Simulation summary

compound & symmetry & case & expt. & functional & remark & result \\
\hline
Ni3Pt2Co3 & P-4m2 & (001) biaxial strain, ε = -1.6% & - & rSCAN & - & net magnetization 1.1 μB per atom \\
BaCuPbO4 & I4mm & +1.5% biaxial strain in the (100) plane & - & PBEsol & doubtful & average in-plane stress (tensile positive) 2.301 GPa \\
ZrW2N3 & I4/mmm & - & - & AM05 & - & near-Fermi-level density of states (DOS, window half-width ≈ 0.2 eV) 0.495 states/eV per atom \\
In2GaAs3 & P3m1 & - & - & PBEsol0 & - & calculated E_g (direct) 0.950 eV \\
ZnSiN2 & P-6m2 & - & - & PBE+D3(BJ) & without LO-TO splitting & highest phonon wavenumber at q = 0 (without LO–TO splitting) 719 cm⁻¹ \\
Ga4TeSe2S & Cm & +2.4% biaxial strain in the (001) plane, other dimensions held & - & LDA & doubtful: the gap is so narrow that the bands may be inverted & hole effective mass (harmonic mean over directions) 0.280 mₑ \\
PbGe3 & P-6m2 & - & - & PBE & - & minimum optical phonon frequency ω_min at the Γ point (imaginary modes negative) 23.23 cm⁻¹ \\
Ge2Si & C2/m & - & - & GFN1-xTB (tight binding) & - & polycrystalline transverse sound velocity 3.027 km/s; θ_D from the mean sound velocity 350.6 K \\
Ge2InBiTe5 & P-3m1 & - & - & rev-vdW-DF2 & - & mean atomic volume 30 Å³ per atom \\
Ta2O5 & Pmmn & - & Ta2O5 (Pmmm): volume = 12.73 Å³/atom (diffraction) & LDA & - & mean atomic volume 13 Å³ per atom \\
RbCdGeAs2 & P-1 & -3.6% uniaxial strain along [100] & - & PBE & - & hole effective mass (harmonic mean over directions) 0.809 mₑ; strain-induced change in total energy 2.873 meV atom⁻¹; tension-positive uniaxial stress -0.860 GPa \\
Ti2SiGe & Pmma & - & - & LDA & - & bulk elastic modulus 125 GPa \\
Cd2STe & R3m & 0.5 GPa & - & PBEsol & - & a-axis length 4.342 Å; unit cell dimension c 42.72 Å; ρ_calc 5.493 g/cm3; mean nearest-neighbor separation 2.616 Å; shortest center-to-vertex distance in the Te coordination polyhedron 2.751 Å; longest Te–X distance (X = first-shell neighbor) 2.807 Å \\
Zr3HfN4 & P4/mmm & - & - & LDA & - & calculated band-gap energy 0.0 eV \\
Mn2CaSb2 & P-3m1 & 6 GPa & - & HSEsol & - & net magnetization 0.0 μB per atom \\
half-Heusler SnNiHf & - & -1.5% uniaxial strain parallel to [111] & unstrained SnNiHf (F-43m): volume = 18.76 Å³/atom (diffraction) & PET-MAD-S 1.6 (machine-learned potential) & - & mean atomic volume 18 Å³ per atom \\